Calculated properties

1. ordered Ge0.8Si0.2 (C2/m, No. 12), neutral missing Ge atom (VGe) (site 4 of 4), 30-atom supercell: DFT-LDA calculated HOMO-LUMO gap 0.000 eV
2. SbPbAsO6 (P312, No. 149), (11-20) slab, film 7.8 angstroms in thickness: DFT (PBE) VBM depth below vacuum 7.20 eV
3. galena (PbS): PET-MAD-S 1.6 (machine-learned potential) cell volume per atom 26.8 Å³ per atom; vs experimental value: volume = 26.15 Å³/atom (diffraction)
4. GaB2As3 (Cmc21, No. 36), (110) slab, film 16.1 angstroms in thickness: DFT (PBEsol) conduction band minimum below the vacuum level 4.02 eV
5. rhombohedral SbI3 (R-3): rev-vdW-DF2 ΔEf -0.65 eV/atom; vs experimental value: formation enthalpy = -100 kJ/mol (at 298 K)
6. 3R-TaS2, freestanding sheet, N = 2 layers: DFT-LDA electronic density of states near the Fermi level (within about 0.2 eV) 0.743 states/eV per atom
7. LaBr2Cl (Pm, No. 6), Ca at the La position (CaLa) (next to 7 Br and 2 Cl), doped with 25% calcium: PBEsol0 calculated largest Eg near the Fermi energy 4.327 eV, calculated HOMO-LUMO gap 1.068 eV, total spin moment per cell 1 μB, largest atomic spin magnetic moment 0.425 μB
8. zirconium vanadium carbide (Zr4VC5) (R-3m, No. 166): vdW-DF electronic density of states near the Fermi level (within about 0.4 eV) 0.281 states/eV per atom
9. BaSrNb2O6 (Fm-3m): DFT (PBEsol) mass per unit volume 6.361 g/cc, mean nearest-neighbour distance 2.190 Å, lattice parameter along the a axis 8.088 Å, average nearest-neighbor distance around Sr (CN = 12) 2.860 Å, average nearest-neighbor distance around Ba (CN = 12) 2.860 Å
10. ordered Sc0.8In0.2N (C2/m, No. 12), (100) slab, film 4.6 angstroms in thickness: r2SCAN meta-GGA surface formation energy 3.50 J m-2
11. hafnium tantalum niobium nitride (HfTaNb2N4) (Pmm2, No. 25), neutral missing Hf atom (VHf), 32-atom supercell: DFT (PBEsol) electronic density of states near the Fermi level (within about 0.4 eV) 0.300 states/eV per atom
12. jervisite (NaScSi2O6): MACE-MPA-0 (machine-learned potential) ΔEf -3.06 eV/atom
13. aluminum gallium selenide (Al5GaSe6), freestanding sheet: PBE0@PBE calculated E_gap 3.40 eV
14. titanium sulfide (TiS2), freestanding sheet: DFT (PBE) lattice parameter along the a axis 3.412 Å, thickness between the outermost atoms 2.841 Å
15. Ba2Si3Ge (Imm2), (010) surface, 9.4 Å film: PBE+D3 (remark: doubtful: it includes the strain energy of another functional's geometry) surface formation energy 0.85 J m-2
16. PdNi (R-3m), (11-20) surface, 5.4 Å film: DFT (PBE) net magnetic moment μ 0.57 μ_B/atom
17. indium gallium aluminum arsenide (InGaAlAs3) (P3m1, No. 156): PET-OMat-S (machine-learned potential) cell volume per atom 25.6 Å³ per atom
18. ordered Sn0.5Ge0.25Si0.25 (C2/m, No. 12), (110) slab, H-terminated 18.3 Å slab: DFT (PBE) conduction band minimum below the vacuum level 4.24 eV
19. AlInPSb (Cm): mBJ (remark: doubtful) hole eff. mass (directional harmonic avg.) 0.241 m₀
20. MnSn2 (I4/mcm), (101) surface, 4.1 Å film: r2SCAN meta-GGA electronic density of states near the Fermi level (within about 0.2 eV) 0.622 states/eV per atom, spin polarization near the Fermi level -44.83 %, largest atomic spin magnetic moment 3.452 μB
21. Nb2SSe3 (P3m1), neutral Se vacancy (site 3 of 3), 24-atom cell: PBE+D3(BJ) avg. 1NN radial relaxation around the defect (+ outward, − inward) 0.157 Å, largest atomic shift in the host crystal 0.438 Å
22. ordered Zr0.5Ti0.5Te2 (P2/m, No. 10), freestanding sheet, N = 2 layers: PBE+D3(BJ) vacuum work function 4.87 eV
23. scheelite-type HfGeO4: AM05 calculated largest Eg near the Fermi energy 4.038 eV, calculated HOMO-LUMO gap 4.038 eV
24. Zr3S2Se4 (P-3m1, No. 164), neutral missing Zr atom (VZr) (next to 6 Se), 36-atom supercell: r2SCAN meta-GGA (remark: doubtful: the moment doesn't fit the electron count, so bands are partly filled on this k-mesh) total spin moment per cell 3.551 μB, largest atomic spin magnetic moment 0.379 μB
25. intermetallic PtAl2 (I4/mcm, No. 140), (100) slab, film 9.1 angstroms in thickness: r2SCAN meta-GGA vacuum work function 4.39 eV
26. gallium aluminum oxide (GaAlO3) (P1, No. 1), neutral missing O atom (VO) (site 3 of 6), relative to the pure elements, supercell of 30 atoms: PBE+D3 (remark: doubtful: it includes the strain energy of another functional's geometry) ΔEf 3.68 eV
27. wurtzite ZnSe, (10-10) slab, film 6.9 angstroms in thickness: DFT-LDA surface formation energy 0.46 J m-2; vs experimental value: ZnSe (F-43m): surface energy = 0.6 J/m² ((110) face, fracture energy, fracture experiments)
28. rubidium aluminum oxide (RbAlO2) (Fd-3m, No. 227): DFT (PBEsol) cell volume per atom 16.3 Å³ per atom; vs experimental value: volume = 15.47 Å³/atom (diffraction)
29. alpha-quartz SiO2 (P3121, No. 152), (0001) slab, film 5.5 angstroms in thickness: DFT (PBE) mean nearest-neighbour distance 1.582 Å, film thickness (nucleus to nucleus) 4.673 Å, shortest interatomic distance d_min 1.527 Å
30. magnesium cadmium chloride (MgCd2Cl6) (P-31m, No. 162), freestanding sheet, N = 3 layers: revPBE+D3(BJ) conduction band minimum below the vacuum level 3.90 eV
31. cadmium zinc sulfide (Cd2ZnS3) (P3m1, No. 156), (11-20) slab, film 4.1 angstroms in thickness: DFT (PBEsol) calculated lowest direct band-gap energy E_dir 2.260 eV
32. gold thallium iodide (AuTlI4) (P21/c, No. 14), freestanding sheet, N = 2 layers: DFT (PBEsol) VBM depth below vacuum 5.80 eV